crystal  symmetry  case  method  volume [Å³ per atom]  expt.
tin diselenide  R-3m, rhombohedral  -  r2SCAN+rVV10  26.8  SnSe2 (P-3m1): volume 25.74 Å³/atom (diffraction)
Zn₂SnSe₄ (zinc tin selenide)  P-42m, tetragonal  -  HISS+SOC  25.4  -
MgCd3S4  I-42m  -  HSEsol  24.0  -
Li4MgZn3As4  P-43m  -  DFT (r2SCAN)  17.8  -
MgCd3Te4  Amm2  -  r2SCAN+SOC  34.9  -
MgAu₂O₄ (magnesium gold oxide)  I4₁/a, tetragonal  -  HISS+SOC  11.8  -
CsIrSe₂ (cesium iridium selenide)  P6₃/mmc, hexagonal  -  rSCAN  25.4  -
Cd₄SSe₂Te  R3m, rhombohedral  -  MACE-MPA-0 (machine-learned potential)  30.8  -
CaAg₂S₂ (calcium silver sulfide)  I4₁/amd, tetragonal  -  hybrid DFT (HSE06)  22.0  -
Mn₃HgTe₄ (manganese mercury telluride)  P1, triclinic  uniaxial strain ∥ [010]: +3%  PET-OMat-S (machine-learned potential)  33.5  -
skippenite (Bi₂Se₂Te)  R-3m, rhombohedral  at 1.5 GPa  GFN1-xTB (tight binding)  26.5  Bi2Se2Te (R-3m) at ambient pressure: volume 29.43 Å³/atom (diffraction)
CaSn2Se3  P-3m1  -  DFT-PBEsol  26.4  -